| Formula | Symmetry | System | Functional | Remark | Ionization energy [eV] | measured |
|---|---|---|---|---|---|---|
| antifluorite Na2Se | Fm-3m | (110) surface, 14.5 Å film | GGA-PBE | - | 4.60 | - |
| Ga3PAs2 (010) surface | Imm2, No. 44 | 6.0 Å thick film | HSE | - | 5.63 | - |
| BiSbTe3 | R3m, No. 160 | nanosheet, 3-layer stack | RPBE+D3 | doubtful | 4.58 | - |
| Sn4C3Ge (11-20) surface | P3m1, No. 156 | 9.4 Å thick film | GGA-PBE | - | 4.46 | - |
| MoTe2 | - | nanosheet | HSE | - | 5.24 | - |
| GeCrTe3 | R-3, No. 148 | nanosheet, layer count 1 | DFT-LDA | - | 5.07 | - |
| 2H-WSSe | - | nanosheet, 2-layer stack | GGA-PBE | doubtful | 5.69 | - |
| RbGdSe2 (11-20) surface | R-3m, No. 166 | 6.3 Å thick film | GGA-PBEsol | - | 4.01 | - |
| SbPO4 | - | nanosheet | HSE06@PBE | - | 7.67 | - |
| SrCaGe (001) surface | Pnma, No. 62 | 4.6 Å thick film | GGA-PBE | - | 2.18 | - |
| ordered Ga0.5Al0.5N (11-20) surface | P3m1, No. 156 | 7.9 Å thick film | GGA-PBEsol | - | 5.75 | - |
| Hg2ZnTe3 (010) surface | Imm2, No. 44 | 20.6 Å thick film | PBE+D3 | - | 4.95 | - |
| orthorhombic GeS | - | nanosheet, 3-layer stack | revPBE | - | 4.81 | GeS (orthorhombic layered, Pnma): ionisation energy = 5.74 eV (XPS) |
| Tl2O | R-3m, No. 166 | nanosheet, 4-layer stack | r2SCAN+rVV10 | - | 4.88 | - |
| chalcopyrite CuGaSe2 (110) surface | I-42d, No. 122 | 7.9 Å thick film | HSE06+D3(BJ) | - | 5.83 | - |
| ordered Mg0.5Zn0.5S0.5Se0.5 (11-20) surface | P3m1, No. 156 | 10.1 Å thick film | PBEsol+D3(BJ) | - | 6.08 | - |